AuBe5-type Ni5Zr in F-43m, #216 / PET-OMat-S (machine-learned potential) / E_f: -0.33 eV/atom [lab value: formation enthalpy = -209.9 kJ/mol (powder, calorimetry)]
TaZrSi2 in Pmmm, #47 / LAK (remark: doubtful: it includes the strain energy of another functional's geometry) / E_f: -0.26 eV/atom
HZO in P-4m2, #115 / r2SCAN meta-GGA (remark: doubtful: it includes the strain energy of another functional's geometry) / E_f: -3.82 eV/atom
Hf2ZrTiO8 in Pmm2 / r2SCAN meta-GGA / E_f: -3.57 eV/atom